Calculated properties

AlBP2 [Pmc21, #26] was studied in PET-OMat-S (machine-learned potential), where its energy relative to the composition-weighted average of BP and AlP in their P63mc forms equals 203.3 meV atom⁻¹.

Within r2SCAN, Cu [Fm-3m] (+1% biaxial strain in the (110) plane) is found to have a volume of 11.6 Å^3/atom. Experiment gives unstrained Cu (Fm-3m) a volume of 11.83 Å³/atom (diffraction).

GeSi3 [P-6m2] was studied in HSE06, where its computed bandgap equals 0.88 eV.

MgHfF6 [Fm-3m, #225] was studied in HSE06+BSE, where its binding energy of the lowest zero-momentum exciton equals 3.632 eV, its optical gap (lowest bright exciton) equals 7.061 eV and its refractive index at λ = 589 nm from the Bethe–Salpeter equation equals 1.474.

TaRu4Al3 [Pmmm, #47] was studied in LDA, where its density of electronic states g(E) within roughly 0.2 eV on either side of the Fermi level equals 0.568 states/eV per atom.

Ti6PdSb2 [P-62m, #189] was studied in LAK, where its formation enthalpy equals -0.37 eV per atom.

Within r2SCAN+D3(BJ), Hf2SSe3 [C2/m, #12] is found to have a formation enthalpy of -1.64 eV per atom.

Within PET-OMat-S (machine-learned potential), NbVAu8 [Cmmm, #65] is found to have a volume of 17.5 Å^3/atom.